tetragonal rubidium scandium copper nitride (RbScCuN<sub>2</sub>) (space group P-4m2) was studied in DFT (PBE), where its lattice constant a equals 3.867 Å, its lattice constant c equals 6.414 Å, its density equals 3.843 g/cm³, its mean distance to the nearest neighbour equals 2.296 Å, its shortest distance from Sc to its first shell of neighbours equals 2.105 Å and its longest distance from Sc to its first shell of neighbours equals 2.105 Å.

Li2O (space group Fm-3m) was studied in DFT (PBE), where its computed smallest direct gap equals 5.436 eV.

orthorhombic barium zirconium titanium oxide (Ba<sub>3</sub>ZrTi<sub>2</sub>O<sub>9</sub>) (space group Pmm2) (+2% uniaxial strain along [001], other dimensions held) was studied in rigid-ion Morse (force field) (remark: doubtful), where its energy relative to the unstrained cell equals 4.411 meV/atom and its uniaxial stress, positive in tension equals 5.052 GPa.

ReO3-type molybdic oxide (space group Pm-3m) was studied in PET-MAD-S 1.6 (machine-learned potential), where its volume equals 13.6 Å³ per atom. In experiments on MoO3 (Pnma), the volume is 12.69 Å³/atom (diffraction).

orthorhombic calcium gold zirconium selenide (CaAu<sub>2</sub>ZrSe<sub>4</sub>) (space group Imm2) (on the lattice of SrAu2ZrSe4) was studied in DFT (PBE), where its computed band gap equals 0.00 eV.

wurtzite AlN (space group P63mc) (+3.6% uniaxial strain along [11-20], other dimensions held) was studied in DFT (PBE), where its energy relative to the unstrained cell equals 15.04 meV/atom and its uniaxial stress, positive in tension equals 12.39 GPa.

Cu2SnAg (space group P-6m2) was studied in PET-OMat-S (machine-learned potential), where its formation energy equals 0.16 eV per atom.

rhombohedral elemental bismuth (space group R-3m) was studied in DFT (PBEsol), where its density of states within about 0.2 eV of the Fermi level equals 0.096 states/eV per atom.

Within GLLB-SC, monoclinic sodium aluminum phosphide (Na<sub>3</sub>AlP<sub>2</sub>) (space group C2/c) is found to have an electron effective mass of 0.55 electron masses.

hexagonal intermetallic V<sub>3</sub>Mn<sub>3</sub>Ga<sub>5</sub> (space group P6<sub>3</sub>/mmc) was studied in DFT (PBE), where its formation energy equals -0.11 eV per atom.

tetragonal intermetallic HfV<sub>4</sub>Bi<sub>9</sub> (space group P4/n) was studied in DFT (PBE), where its formation energy equals 0.23 eV per atom.

Within DFT (PBE), rhombohedral intermetallic RhCo (space group R-3m) is found to have a volume of 12.9 Å³ per atom.